Computed values

## vacancy-ordered double perovskite Cs2PtCl6 (Fm-3m), -0.8% uniaxial strain along [110]
PBEsol results
crystallographic density D_x: 4.238 g/cm³
average nearest-neighbor distance ⟨d_NN⟩: 2.603 Å
distance from platinum to the closest atom in its first coordination shell: 2.322 Å
maximum distance from Pt to its first-shell neighbors: 2.322 Å
average lateral strain: 0.199 %
experimental value: unstrained Cs2PtCl6 (Fm-3m): density = 4.197 g/cm³

## La5TlSe4 (I4/m, #87)
PBEsol results
average DOS within approximately ±0.2 eV of the Fermi level: 0.488 states/eV per atom

## Zr4C3P (R-3m, #166)
HSE06 results
elastic constant C33: 390.5 GPa
elastic constant C44: 167.3 GPa
isotropic Poisson ratio (VRH): 0.206
polycrystalline longitudinal elastic wave velocity v_l: 8.058 km s⁻¹
transverse acoustic velocity v_T in polycrystalline form: 4.906 km s⁻¹
θ_D^el: 666.8 K

## LiAlSe2 (I-42d, #122), uniaxial strain ∥ [100]: -0.8%
HSE06 results
calculated min. direct gap: 4.010 eV
hole effective mass m_h* harmonically averaged over directions: 0.570 m_e
E_strained − E_unstrained: 0.181 meV atom⁻¹
uniaxial stress (+ tensile, − compressive): -0.294 GPa
experimental value: unstrained LiAlSe2 (Pna21): band gap = 3.6 eV (powder, optical band gap)

## KHBr2 (I4/mcm, #140), +3% shear deformation between [001] and [100]
r²SCAN results
hole effective mass m_h* harmonically averaged over directions: 1.070 m_e
E_strained − E_unstrained: 0.447 meV atom⁻¹
τ_shear: 0.171 GPa

## 9R-BaRuO3
SevenNet-0 (machine-learned potential) results
volume per atom: 14.4 A^3/atom
experimental value: volume = 13.78 Å³/atom (diffraction)

## Li2VF6 (P-31m, #162)
PBEsol results
net magnetic moment μ: 0.11 Bohr magnetons per atom

## MoRh8 (I4/mmm), -1% biaxial strain in the (001) plane
PBEsol+DMFT results
long-time d-shell moment in the paramagnet (maximum over sites): 0.101 Bohr magnetons
maximum short-time (τ = 0) d-shell moment: 1.777 Bohr magnetons
quasiparticle mass renormalisation: 1.196

## C10Br8N2 (P21/c, #14)
MS-PBEl results
hole effective mass m_h* harmonically averaged over directions: 3.895 m_e

## Ti3Ni2Al (P4/mmm, #123)
r2SCAN+rVV10 results
average DOS within approximately ±0.2 eV of the Fermi level: 1.020 states/eV per atom

## MgGaF5 (C2/c, #15), biaxial ε_∥ = -1.2%, (100) plane
r²SCAN results
volume per atom: 11.4 A^3/atom

## Nb4Mn4Ni4Tl3Ga (P-43m, #215), using the Nb4Mn4Ni4Al3Ga cell parameters
PBEsol results
average nearest-neighbor distance ⟨d_NN⟩: 2.514 Å
average Tl-site bond length (8 nearest neighbors): 2.597 Å

## Mn3Zn11 (Immm, #71), biaxial ε_∥ = -1%, (001) plane
PBEsol results
net magnetic moment μ: 0.57 Bohr magnetons per atom

## Lu2GaSi2 (Immm, #71)
r²SCAN results
crystallographic density D_x: 8.332 g/cm³
average nearest-neighbor distance ⟨d_NN⟩: 2.636 Å
unit-cell parameter a: 3.942 Å
b-axis lattice constant: 5.797 Å
lattice parameter c: 8.300 Å
average Ga-site bond length (4 nearest neighbors): 2.611 Å

## MgPd2Ga (Fm-3m)
PET-OMat-S (machine-learned potential) results
bulk elastic modulus: 116 GPa

## YFe2GeP (I4mm, #107), uniaxial strain ∥ [110]: +2.4%
r²SCAN results
unit-cell parameter a: 3.941 Å
lattice parameter c: 9.573 Å
crystallographic density D_x: 6.798 g/cm³
average nearest-neighbor distance ⟨d_NN⟩: 2.385 Å
distance from yttrium to the closest atom in its first coordination shell: 3.022 Å
maximum distance from Y to its first-shell neighbors: 3.941 Å